At the PBE level, a Ba<sub>Cs</sub> center in GaAgKCsF<sub>6</sub> [F-43m] (1 in 4) shows a lattice parameter a of 8.865 Å, a ⟨d<sub>NN</sub>⟩ (dopant site, 12-fold coordination) of 2.923 Å and a relative change in volume per atom of 0.375 %.

According to PBE+D3(BJ), a P<sub>S</sub> center (site 2 of 7) in W<sub>4</sub>S<sub>7</sub>Se [Pm] (7.14% P) has a lattice parameter a of 5.507 Å, a b lattice parameter of 3.181 Å, a unit-cell parameter c of 12.03 Å, a ⟨d<sub>NN</sub>⟩ (dopant site, 3-fold coordination) of 2.419 Å and a relative change in volume per atom of -0.915 %.

At the PBEsol level, Sc3AlN4 [R-3m] shows a lattice parameter a of 3.096 Å, a unit-cell parameter c of 30.16 Å, a calculated density of 4.334 g/cm3, a mean nearest-neighbor separation of 2.173 Å and a separation of the closest pair of atoms of 2.113 Å.

At the PBEsol level, an O<sub>N</sub> center (site 1 of 2) in beta-silicon nitride (1 in 24) shows a lattice parameter a of 7.590 Å, a unit-cell parameter c of 2.950 Å, a ⟨d<sub>NN</sub>⟩ (dopant site, 3-fold coordination) of 1.802 Å and a relative change in volume per atom of 0.361 %.

According to PBEsol, Be2ZnCd3Te6 [P1] has a lattice parameter a of 7.481 Å, a b lattice parameter of 7.483 Å and a unit-cell parameter c of 7.520 Å.

According to PBE, a sheet of WS2 has a lattice parameter a of 3.186 Å and a thickness d from the bottommost to the topmost atom of 3.144 Å.

When TaBaS3 (P63/mmc) is measured, a = 6.826, c = 5.776 Å (2H-BaNiO3 type). According to PBE, TaBaS<sub>3</sub> [P6<sub>3</sub>/mmc] has a lattice parameter a of 6.935 Å and a unit-cell parameter c of 5.733 Å.

At the PBE level, a Hf<sub>Zr</sub> center (site 3 of 3) in TiZr<sub>2</sub>N<sub>3</sub> [P2/m] (1 in 8) shows a lattice parameter a of 5.506 Å, a b lattice parameter of 3.183 Å, a unit-cell parameter c of 7.774 Å, a ⟨d<sub>NN</sub>⟩ (dopant site, 6-fold coordination) of 2.264 Å and a relative change in volume per atom of -0.230 %.

According to PBEsol, an In<sub>Ga</sub> center in Ga<sub>2</sub>Th [I4<sub>1</sub>/amd] (under +1.6% of biaxial strain in the (001) plane, 12.5% In) has a lattice parameter a of 4.278 Å, a unit-cell parameter c of 14.71 Å, a ⟨d<sub>NN</sub>⟩ (dopant site, 3-fold coordination) of 2.550 Å and a relative change in volume per atom of 1.871 %.

According to PBEsol, a Bi<sub>Ge</sub> center (next to 4 Si) in SiGe [P-3m1] (1 in 16) has a lattice parameter a of 3.962 Å, a unit-cell parameter c of 12.89 Å, a ⟨d<sub>NN</sub>⟩ (dopant site, 4-fold coordination) of 2.641 Å and a relative change in volume per atom of 2.330 %.

According to r2SCAN+D3(BJ), TiSSe [P-3m1] has a lattice parameter a of 3.466 Å and a unit-cell parameter c of 11.74 Å.

According to PBEsol, Al substituting for Zn in MgCdZnO3 [Cm] (1 in 6) has a lattice parameter a of 11.09 Å, a b lattice parameter of 3.305 Å, a unit-cell parameter c of 4.731 Å, a ⟨d<sub>NN</sub>⟩ (dopant site, 4-fold coordination) of 1.800 Å and a relative change in volume per atom of -0.443 %.

As measured, Bi2Te2S (tetradymite, R-3m) has a density of 7.4 g/cm³. According to PBE+D3(BJ), Bi<sub>2</sub>Te<sub>2</sub>S [R3m] has a lattice parameter a of 4.264 Å, a unit-cell parameter c of 29.08 Å, a calculated density of 7.671 g/cm3, a mean nearest-neighbor separation of 2.971 Å and an average layer spacing d<sub>avg</sub> of 9.694 Å.

At the r2SCAN level, a Sn<sub>Cr</sub> center in copper chromium disulfide (CuCrS<sub>2</sub>) [R3m] (1 in 7) shows a lattice parameter a of 3.573 Å, a unit-cell parameter c of 18.29 Å, a ⟨d<sub>NN</sub>⟩ (dopant site, 7-fold coordination) of 2.674 Å and a relative change in volume per atom of 3.193 %.

As measured, unstrained HfSe2 (octahedral coordination, P-3m1) has a = 3.748, c = 6.159 Å. According to PBE+D3(BJ), 1T-hafnium diselenide [P-3m1] (under +0.8% of biaxial strain in the (0001) plane) has a lattice parameter a of 3.745 Å and a unit-cell parameter c of 6.056 Å.

Experimentally, NaFeO2 (R-3m) has a = 3.022, c = 16.074 Å (O3-type layered, powder, hexagonal setting, crystallographic value from earlier work). At the PBE level, O3-sodium ferrite (remark: not the ground state) shows a lattice parameter a of 3.056 Å and a unit-cell parameter c of 16.28 Å.